Q: What does PBEsol+D3(BJ) give for chalcopyrite MgSiAs₂?
A: The cell volume per atom is 22.7 Å³ per atom.

Task: estimate the SG4 result for NiGaGe (P4/nmm, no. 129).
Answer: cell volume per atom 14.3 Å³ per atom

Task: estimate the rVV10 result for Au₃SF₂ (Immm, no. 71) (+1.6% uniaxial strain along [100]).
Answer: cell volume per atom 17.7 Å³ per atom

Q: What does SOGGA give for NiAs-type IrSn (+1.5% biaxial strain in the (11-20) plane)?
A: The cell volume per atom is 19.2 Å³ per atom.
As measured, unstrained IrSn (P63/mmc) has a volume of 19.05 Å³/atom (diffraction).

Task: estimate the MACE-MPA-0 (machine-learned potential) result for Y₄SbS₃ (Cmmm, no. 65).
Answer: cell volume per atom 23.4 Å³ per atom

Task: estimate the PET-OMat-S (machine-learned potential) result for Zr₂Pt₂GaSb (I4̄2d, no. 122).
Answer: cell volume per atom 21.0 Å³ per atom

Q: What does DFT (r2SCAN) give for Na3TeF (Pm-3m)?
A: The cell volume per atom is 20.2 Å³ per atom.

Task: estimate the BEEF-vdW result for Cu₂CoBr₄ (I4̄2m, no. 121).
Answer: cell volume per atom 27.1 Å³ per atom

Task: estimate the DFT (PBEsol) result for Cu₂Ag₃ (Immm, no. 71).
Answer: cell volume per atom 14.6 Å³ per atom

Task: estimate the DFT (r2SCAN) result for ordered Cd₀.₅Mg₀.₅Se (Pmc2₁, no. 26).
Answer: cell volume per atom 27.5 Å³ per atom

Task: estimate the DFT (r2SCAN) result for Al5N3As2 (Cm).
Answer: cell volume per atom 14.4 Å³ per atom

Q: What does hybrid DFT (HSE06) give for CaLa₂Zn₃ (P4/mmm, no. 123)?
A: The cell volume per atom is 26.7 Å³ per atom.

Task: estimate the DFT (PBEsol) result for Mg2Ge4S3Se3 (Cm).
Answer: cell volume per atom 20.1 Å³ per atom

Task: estimate the mBEEF result for KMgSb (P4/nmm).
Answer: cell volume per atom 32.0 Å³ per atom
Experimentally, KMgSb (P4/nmm) has a volume of 31.65 Å³/atom (diffraction).

Q: What does hybrid DFT (HSE06) give for PtAu (R-3m)?
A: The cell volume per atom is 16.2 Å³ per atom.

Q: What does DFT (PBEsol) give for Ga₃Bi₃Te₄Se₂ (P1̄, no. 2)?
A: The cell volume per atom is 28.1 Å³ per atom.

Q: What does DFT (r2SCAN) give for ordered Ba₀.₅Sr₀.₅Te (P4/mmm, no. 123) (at 3 GPa)?
A: The cell volume per atom is 38.0 Å³ per atom.

Task: estimate the DFT (r2SCAN) result for Sn₅GeSi₃C (Cm, no. 8).
Answer: cell volume per atom 24.9 Å³ per atom

Q: What does PET-OMAD-S (machine-learned potential) give for ordered CaAuAs₀.₅P₀.₅ (Cm, no. 8)?
A: The cell volume per atom is 21.3 Å³ per atom.

Q: What does DFT (PBEsol) give for scheelite-type HfSiO₄ (I4₁/a, no. 88)?
A: The cell volume per atom is 9.7 Å³ per atom.
Measurements on HfSiO4 (I41/amd) find a volume of 10.73 Å³/atom (diffraction).

Q: What does hybrid DFT (HSE06) give for Ta7Cr (Cmmm)?
A: The cell volume per atom is 17.4 Å³ per atom.

Task: estimate the hybrid DFT (HSE06) result for Cs₂AgBiBr₆ double perovskite (at 4 GPa).
Answer: cell volume per atom 32.6 Å³ per atom

Task: estimate the DFT (r2SCAN) result for HfZr5Rh4Cu2 (I4mm).
Answer: cell volume per atom 17.4 Å³ per atom

Task: estimate the PET-OMat-S (machine-learned potential) result for TiCo2Ge (Fm-3m) (+1% biaxial strain in the (110) plane).
Answer: cell volume per atom 12.6 Å³ per atom

Task: estimate the DFT (LDA) result for KP₃ (I4/mcm, no. 140).
Answer: cell volume per atom 26.8 Å³ per atom

Q: What does DFT (PBEsol) give for Cd2Hg2SSeTe2 (Cmm2)?
A: The cell volume per atom is 30.4 Å³ per atom.

Q: What does hybrid DFT (HSE06) give for SrMnRhAs₂ (F222, no. 22) (remark: doubtful: it relaxed to a cell whose proportions differ from the given one's by over 8%)?
A: The cell volume per atom is 20.1 Å³ per atom.

Task: estimate the DFT (PBEsol) result for Ag₂CdGeSe₂S₂ (P1, no. 1).
Answer: cell volume per atom 23.9 Å³ per atom

Q: What does DFT (r2SCAN) give for Cu₃Pt (I4/mmm, no. 139)?
A: The cell volume per atom is 12.5 Å³ per atom.

Q: What does mBEEF give for AlPOSe₃ (P1, no. 1)?
A: The cell volume per atom is 25.1 Å³ per atom.

Task: estimate the rVV10 result for TeO₂ (C2/c, no. 15).
Answer: cell volume per atom 16.1 Å³ per atom
In experiments on TeO2 (P41212), the volume is 14.66 Å³/atom (diffraction).

Task: estimate the DFT (LDA) result for Tl₂CdGeS₄ (I4̄2m, no. 121).
Answer: cell volume per atom 23.1 Å³ per atom